Computed values

Q: What does PBEsol+D3(BJ) give for InAl4As3Sb2 (Cm, #8)?
A: The volume is 26.0 Å³/atom.

Task: estimate the GGA-PBE result for Ti2HfN3(010) surface (Immm, #71) (6.5-Å-thick slab).
Answer: surface energy 1.31 J/m2

Task: estimate the rSCAN result for TaAlO4 (I4_1md, #109) (remark: doubtful: it includes the strain energy of another functional's geometry).
Answer: formation energy -3.22 eV/atom

Task: estimate the PBE0@PBE result for a sheet of InI (Cmcm) (2 layers).
Answer: calculated band gap 2.87 eV

Q: What does GGA-PBEsol give for tantalum-site hafnium in TaTiGe2Si2 (C2, #5) (1 of 6 replaced)?
A: The substitution energy is -0.40 eV.

Task: estimate the r²SCAN result for a neutral rubidium-site vacancy in Zn4RbAs3 (P4/mmm, #123) (32-atom supercell, elemental reference states).
Answer: formation energy 2.30 eV

Q: What does GGA-PBE give for Au(100) surface (I4/mmm, #139) (5.1-Å-thick slab)?
A: The density of states within about 0.2 eV of the Fermi level is 0.295 states/eV per atom.

Task: estimate the WC result for substitutional barium in body-centered cubic K (1 of 32 replaced).
Answer: density of states within about 0.4 eV of the Fermi level 0.745 states/eV per atom

Task: estimate the r²SCAN result for the (100) surface of Ga5PAs2Sb2 (Imm2) (8.3 Å film).
Answer: calculated smallest direct gap 1.222 eV

Q: What does GGA-PBEsol give for pyrochlore Ti2La2O7 (Fd-3m, #227)?
A: The lattice constant a is 10.37 Å.

Q: What does GGA-PBEsol give for a neutral aluminum-site vacancy (next to 3 As and 1 Sb) in Al3GaAs2SbP (Pm, #6) (32-atom supercell) (remark: doubtful)?
A: The net spin moment of the cell is 0.003 μB and the largest spin moment on one atom is 0.000 μB.

Task: estimate the GGA-PBE result for VCrO4(110) surface (I4_1md, #109) (9.1-Å-thick slab).
Answer: ionization potential 6.12 eV

Task: estimate the r²SCAN result for a neutral Ti vacancy in ZrTi2O (Cmmm) (32-atom cell).
Answer: density of states within about 0.4 eV of the Fermi level 0.671 states/eV per atom

Q: What does GGA-PBE give for the (101) surface of CuAl2-type Ta2Ni (I4/mcm) (7.7 Å film)?
A: The density of states within about 0.2 eV of the Fermi level is 1.194 states/eV per atom.

Q: What does PBE+D3(BJ) give for a sheet of HfSeTe (P3m1) (4 layers)?
A: The mean distance to the nearest neighbour is 2.734 Å, the height between the outermost atoms is 22.53 Å and the mean spacing of the layers is 6.383 Å.

Task: estimate the WC result for a neutral Si vacancy (4-fold site) in RuPdSi4 (R-3m) (24-atom cell) (remark: doubtful).
Answer: density of states within about 0.4 eV of the Fermi level 0.360 states/eV per atom

Task: estimate the LDA result for zincblende CuCl(110) surface (5.6-Å-thick slab) (remark: doubtful: it includes the strain energy of another functional's geometry).
Answer: surface energy 0.13 J/m2

Task: estimate the MACE-MPA-0 (machine-learned potential) result for AlYScN3(11-20) surface (P3m1, #156) (4.7-Å-thick slab).
Answer: surface energy 2.12 J/m2

Q: What does HSE06@PBE give for ordered CdS0.5Se0.5(100) surface (Pmn2_1, #31) (4.2-Å-thick slab)?
A: The calculated smallest direct gap is 3.158 eV.

Q: What does MACE-MPA-0 (machine-learned potential) give for AlMoB MAB phase(001) surface (6.2-Å-thick slab)?
A: The surface energy is 2.56 J/m2.

Q: What does r²SCAN give for CuAl2-type CrSb2(101) surface (I4/mcm, #140) (4.2-Å-thick slab)?
A: The magnetic moment is 1.30 μB/atom.

Q: What does PBE+D3(BJ) give for a sheet of ReVS3Te (Pmn21) (1 layer) (remark: doubtful)?
A: The electron affinity is 3.76 eV.

Q: What does GLLB-SC give for CdZn2S3 (I-4m2)?
A: The calculated smallest direct gap is 2.850 eV.

Task: estimate the GGA-PBEsol result for gallium-site lead (next to 2 P and 2 Sb) in Ga3PAsSb (Imm2, #44) (x_Pb = 16.7%).
Answer: lattice constant a 4.077 Å, lattice constant b 4.249 Å, lattice constant c 17.43 Å, mean distance from the doped site to its 4 nearest neighbours 2.787 Å and change in volume per atom 6.612 %

Task: estimate the PET-OMat-S (machine-learned potential) result for Ca2N (R-3m, #166).
Answer: formation energy -0.80 eV/atom

Q: What does r²SCAN give for a neutral Sn vacancy (site 3 of 3) in Sn3SiGe4 (Cm) (32-atom cell)?
A: The mean outward shift of the defect site's first shell of neighbours is -0.259 Å and the largest shift of a host atom is 0.604 Å.

Task: estimate the PBE+D3(BJ) result for tetradymite-type Sb2SeTe2.
Answer: lattice constant a 4.181 Å, lattice constant c 29.24 Å, density 6.503 g/cm³, mean distance to the nearest neighbour 2.981 Å and mean spacing of the layers 9.746 Å
Experiment gives Sb2SeTe2 (R-3m) a = 4.178, c = 29.896 Å (rhombohedral tetradymite, 300 K, hexagonal setting, powder XRD).

Q: What does LDA give for BiSrBa3Sb (Imm2, #44)?
A: The calculated band gap is 0.00 eV.

Task: estimate the PET-MAD-S 1.6+D3(BJ) (machine-learned potential) result for BiSbS2Te (Cm, #8).
Answer: volume 27.7 Å³/atom

Q: What does PBE+D3(BJ) give for a neutral cadmium-site vacancy (next to 3 Se and 1 Te) in Cd3SSeTe (P3m1, #156) (24-atom supercell, elemental reference states) (remark: doubtful: it includes the strain energy of another functional's geometry)?
A: The formation energy is 2.87 eV.

Task: estimate the GGA-PBE result for ordered Ga0.5Al0.5P(11-20) surface (R3m, #160) (3.9-Å-thick slab).
Answer: electron affinity 3.75 eV

Task: estimate the PET-OMat-S (machine-learned potential) result for PdPtSi4 (R-3m, #166).
Answer: volume 15.5 Å³/atom